Calculated properties

* monoclinic CoMgGe2O6 (space group C2/c): r²SCAN+U volume 11.0 Å3/atom
* SrCd2O3 (space group Cmcm): DFT (r2SCAN) volume 16.8 Å3/atom
* tetragonal Ti3Ge2 (space group P4/mbm): DFT-PBEsol volume 15.6 Å3/atom
* rhombohedral CuPd2Si4 (space group R-3m): DFT (r2SCAN) volume 15.1 Å3/atom
* wurtz-stannite HgCu2SiS4: DFT (r2SCAN) volume 19.2 Å3/atom
* Mn12Ge5 (space group I4/m): DFT (r2SCAN) volume 15.7 Å3/atom
* linnaeite (tricobalt tetrasulfide): r²SCAN+rVV10 volume 14.9 Å3/atom; vs experimental value: volume = 14.91 Å³/atom (diffraction)
* orthorhombic V3MgO7 (space group Pnma): r²SCAN+U volume 12.0 Å3/atom
* rhombohedral Bi8Te3 (space group R-3m): rev-vdW-DF2 volume 35.3 Å3/atom
* rhombohedral GaCo4Mn2Ge (space group R-3m): DFT (r2SCAN) volume 11.4 Å3/atom
* calcite-type zinc carbonate: r²SCAN+rVV10 volume 9.2 Å3/atom; vs experimental value: volume = 9.39 Å³/atom (diffraction)
* wolframite-type scandium tantalate (space group P2/c): hybrid DFT (HSE06) volume 11.6 Å3/atom